Simulation summary

tetragonal Mg2Pd2In in P4/mbm
functional: a learned potential, on a structure that the potential relaxed and DFT didn't
MLIP-relaxed volume (no DFT relaxation): 17.42 A^3/atom
MLIP formation energy (MLIP-relaxed structure, no DFT relaxation): -0.610 eV/atom
ML-potential decomposition energy (negative if stable, structure relaxed by the potential and not by DFT): 29 meV/atom

trigonal Ge in P-3m1
functional: a learned potential, on a structure that the potential relaxed and DFT didn't
MLIP-relaxed volume (no DFT relaxation): 22.47 A^3/atom
MLIP formation energy (MLIP-relaxed structure, no DFT relaxation): 0.130 eV/atom
ML-potential decomposition energy (negative if stable, structure relaxed by the potential and not by DFT): 130 meV/atom
measured: Ge (Fd-3m): volume = 22.63 Å³/atom (298 K, diffraction)